Simulation summary

PBE run on monoclinic Ga2O3(100), 6.0 Å film finished: IP = 7.02 eV
PBEsol+D3 run on Ga2AlP2As [P3m1], Si substituting for As, 1 in 4 (remark: doubtful) finished: net μ_spin per cell = 0.000 μ_B, highest spin magnetic moment among all atomic sites = 0.000 μ_B
PBE+D3(BJ) run on WSTe [P-3m1], I(Te) center, under -2.25% of biaxial strain in the (0001) plane (on the ordered crystal's own axes), 1 in 8 finished: substitutional energy = 1.07 eV
PBE run on cadmium dolomite (CdMgC2O6), B(C) center, 1 in 8 finished: cell length a = 4.848 Å, cell length c = 15.91 Å, average distance from the impurity site to the 3 nearest atoms = 1.372 Å, change in average atomic volume = 0.438 %
r²SCAN run on Lu2TaNbO8 [P2] finished: V/N = 11.9 A^3/atom
LDA run on Tl4O3 [P21/m], two-dimensional crystal, 2 layers finished: CBM depth below vacuum = 3.95 eV
PBE run on MgZn2O3 [P3m1] finished: cell length a = 3.295 Å, cell length c = 15.73 Å
RPBE run on Al3TiO6 [R3] finished: highest spin magnetic moment among all atomic sites = 0.786 μ_B
revPBE run on WTaO4 [P-421m], neutral Ta vacancy, 24-atom cell finished: density of states N(E) averaged over approximately EF ± 0.4 eV = 0.364 states/eV per atom
PBE+D3(BJ) run on ZnCdMgO3 [P3m1], V(Cd)^0 center, 24-atom cell finished: calculated largest gap near EF = 1.384 eV, calculated energy of the lowest unoccupied state relative to the highest occupied state = 0.000 eV
RPBE run on Ga2NAs(11-20) [P3m1], 3.6 Å film (remark: doubtful: it includes the strain energy of another functional's geometry) finished: surface energy = 0.01 J m-2
PBEsol run on Si5GeN8 [Pm], neutral N vacancy (site 7 of 8), 42-atom cell (remark: doubtful: the moment doesn't fit the electron count, so bands are partly filled on this k-mesh) finished: net μ_spin per cell = 0.555 μ_B, highest spin magnetic moment among all atomic sites = 0.081 μ_B
r²SCAN run on LiCaN [Pnma], (010) surface, 5.4 Å film finished: mean NN distance = 2.088 Å, film thickness (nucleus to nucleus) = 3.689 Å, closest atom–atom distance = 1.902 Å
PBE run on Al5P3As2(11-20) [R3m], 5.9 Å film finished: calculated E_gap = 0.32 eV
PBE0 run on Cd4Se3Te [Pmm2], Al(Cd) center (next to 4 Se), 25% Al (remark: doubtful) finished: calculated largest gap near EF = 1.046 eV, net μ_spin per cell = 0.000 μ_B, highest spin magnetic moment among all atomic sites = 0.000 μ_B
r²SCAN run on W4Te3SSe4 [Pm] finished: electron effective mass = 0.49 m0
PET-OMat-S+D3(BJ) (machine-learned potential) run on perovskite MgKF3 finished: V/N = 12.9 A^3/atom; vs experimental value: volume 12.67 Å³/atom (diffraction)
PBE run on GaAl3As4 [P-43m] finished: frequency of the highest optical mode at Γ in the computed cell = 363.7 cm⁻¹, energy of mixing ΔE_mix (reference states: GaAs and AlAs, both in space group F-43m) = 2.131 meV/atom
r²SCAN+D3(BJ)-ATM run on HfSiO4 [I41/amd], (110) surface, 9.3 Å film finished: surface energy = 1.65 J m-2
PET-MAD-S 1.6 (machine-learned potential) run on VSc6Te2 [P-62m] finished: bulk modulus K = 59 GPa
MACE-MPA-0 (machine-learned potential) run on Si2GeN4 [P21/m], O(i)^0 center, 28-atom cell, from the pure elements finished: formation energy = 1.82 eV
PBE run on Fe2KAs2(101) [I4/mmm], 3.6 Å film finished: WF = 4.26 eV
HSE06 run on Cd2MgSeTe2 [P3m1], As(Te) center (next to 4 Cd), 1 in 8 (remark: doubtful: a missing or small moment may come from starting with too little spin, or none) finished: calculated largest gap near EF = 1.438 eV, calculated energy of the lowest unoccupied state relative to the highest occupied state = 0.000 eV, net μ_spin per cell = 0.000 μ_B, highest spin magnetic moment among all atomic sites = 0.000 μ_B
PBEsol run on PtPd3Te4(10-10) [P-3m1], 7.2 Å film finished: WF = 4.69 eV